DFT results

compound  space group  case  functional  remark  result  measured
ordered Mg0.25Cd0.25Zn0.5Se  I-42m, #121  -  MACE-MPA-0 (machine-learned potential)  -  GH 19.14 GPa; Hill-averaged Young's modulus 50.70 GPa; C11 60.98 GPa; C12 40.36 GPa; C13 41.40 GPa; C33 66.03 GPa  -
Ba2HfSe4  P21/m  -  r²SCANh  -  calculated E_gap 3.10 eV  -
Hf2OBr5  I4/mmm, #139  -  SevenNet-l3i5 (machine-learned potential)  -  lowest optical phonon frequency at Γ (imaginary shown as negative) -63.12 1/cm  -
TiSeS4  P2/m  -  rev-vdW-DF2  -  V/N 20.2 A^3/atom  -
CaGaSn intermetallic  P63/mmc, #194  -  DFT-r2SCAN  -  a 4.471 Å; cell parameter along the c axis 17.75 Å; theoretical density 4.938 g/cm^3; average nearest-neighbor distance 2.872 Å; shortest center-to-vertex distance in the Ca coordination polyhedron 2.974 Å; d_max from Ca to its first coordination shell 3.288 Å  -
Zr6Pb2O  P-3m1  -  PET-MAD-S 1.6 (machine-learned potential)  -  C44 30.76 GPa; ν_VRH 0.362; longitudinal sound velocity vl (polycrystalline) 4.162 km s⁻¹; shear sound speed (polycrystalline) 1.937 km s⁻¹; θD^el 237.2 K  -
BaHfN2O8  P-3m1, #164  -  DFT (LDA)  doubtful: it includes the strain energy of another functional's geometry  heat of formation -1.68 eV per atom  -
uranium iron silicide (UFe2Si2)  I4/mmm, #139  ε_biax = +1.5% in the (001) plane  PBEsol+SOC  -  near-Fermi-level density of states (DOS, window half-width ≈ 0.2 eV) 1.084 states/eV per atom; largest single-site spin moment (m_max) 0.258 Bohr magnetons; magnitude of the largest atomic orbital magnetic moment 0.315 Bohr magnetons  -
Mo4Pd3Pt intermetallic  Fmm2, #42  -  DFT-PBEsol  -  V/N 14.7 A^3/atom  -
CoNi3Cu2  P-3m1  -  EAM (force field)  -  C44 64.41 GPa; ν_VRH 0.293; longitudinal sound velocity vl (polycrystalline) 5.354 km s⁻¹; shear sound speed (polycrystalline) 2.897 km s⁻¹; θD^el 429.9 K  -
vanadium tungsten hafnium carbide (VWHf2C4)  R-3m, #166  -  DFT-PBEsol  -  heat of formation -0.61 eV per atom  -
palladium selenide (Pd3Se4)  Fd-3m, #227  at the lattice parameters of Mn3Se4  DFT-r2SCAN  -  average nearest-neighbor distance 2.539 Å; mean first-shell distance at the Pd site 2.559 Å  -
rhombohedral BaTiO3  R3m  -  DFT-PBEsol  doubtful: two programs disagree under PBEsol  low-frequency dielectric constant 55.1  static permittivity 500 (trigonal, 173 to 203 K, approximate, below 1e8 Hz)
MoTe2  P-6m2  at 2 GPa  AK13  doubtful  real part of the complex refractive index at 589 nm 4.151  MoTe2 (2H, P63/mmc) at ambient pressure: refractive index 4.84 (at 1550 nm, in the basal plane, spectroscopic ellipsometry)
Pb5SiO8  P-1, #2  -  rev-vdW-DF2  -  V/N 15.8 A^3/atom  -
C8H26Al2N4  P-1, #2  at p = 3 GPa  rVV10  -  V/N 7.1 A^3/atom  -
indium aluminum antimonide (InAl2Sb3)  Imm2, #44  -  DFT-r2SCAN  doubtful  average electron effective mass 0.17 m_0  -
SbNiF6  R-3, #148  at p = 6 GPa  DFT-PBEsol  doubtful: two programs disagree under PBEsol  reflectance R at λ = 589 nm 28.70 %; real part of the complex refractive index at 193 nm 1.454  -
C2H4Sb4  Cc  -  DFT (LDA)  -  V/N 18.8 A^3/atom  -
C3H6Cl6Si3  P-1  at 2 GPa  PET-OMat-S+D3(BJ) (machine-learned potential)  -  lowest optical phonon frequency at Γ (imaginary shown as negative) 53.89 1/cm  -
AgGaP2Se6  P-31c  -1% biaxial strain in the (0001) plane  r²SCAN+D3(BJ)  -  V/N 23.1 A^3/atom  unstrained AgGaP2Se6 (P-31c): volume 23.44 Å³/atom (diffraction)
Ta4Co3Ir3Al6  Fmm2  Fmm2 order with 75% unlike pairs  MS-B86bl  -  net magnetic moment μ 0.31 μB per atom  -
lanthanum zinc silicide (La2ZnSi)  P4/mmm, #123  -  DFT-r2SCAN  -  V/N 25.8 A^3/atom  -
niobium hafnium oxide (Nb2HfO6)  C2/c, #15  -  MACE-MPA-0 (machine-learned potential)  without LO-TO splitting  top zone-centre optical mode 748 1/cm  -